formula, space group, experiment, functional, remark, formation energy [eV per atom]
monoclinic K2AcLaS4, P2/m, -, SOGGA, -, -1.85
BaCaMgTe3, Cmcm, -, vdW-DF3-opt2, -, -1.46
SrAl2O4, Fd-3m, SrAl2O4 (SOL-A): formation enthalpy -559.4 kcal/mol (298 K), MACE-MPA-0 (machine-learned potential), -, -2.91
orthorhombic In3Al2P4As, Imm2, -, r²SCAN+rVV10, doubtful: it includes the strain energy of another functional's geometry, -0.47
tetragonal Ba2Ag, I4/mmm, -, MACE-MPA-0 (machine-learned potential), -, -0.17
tetragonal Ti2HfNbRu4, P4/mmm, -, r²SCAN, -, -0.69
tetragonal SrMg2Zn2, I4/mmm, -, r²SCAN, -, -0.18
NaOsF6, R-3, -, MS0, -, -1.95
Al2Ga2P2AsSb, Pmm2, -, LAK, -, -0.48
Ca2PdPtGe6, Amm2, -, PBEsol, -, -0.58
rhombohedral Cd2Zn2SeTe3, R3m, -, optB86b-vdW, doubtful: it includes the strain energy of another functional's geometry, -0.42
cubic Fr2NaInF6, Fm-3m, -, PBEsol, -, -2.72
orthorhombic Zn4SeTe3, Pmm2, -, HSE06, -, -0.66
monoclinic Sr3Ca2ZnN3Cl3, Cm, -, PET-MAD-S 1.6+D3(BJ) (machine-learned potential), -, -1.65
cubic TiNi2Pb, Fm-3m, -, RPA@r²SCAN, -, -0.18
rhombohedral lanthanum cobalt oxide, -, "formation enthalpy -1232 kJ/mol (powder, 298.15 K, acid solution calorimetry)", MS-PBEl, doubtful: it includes the strain energy of another functional's geometry, -2.35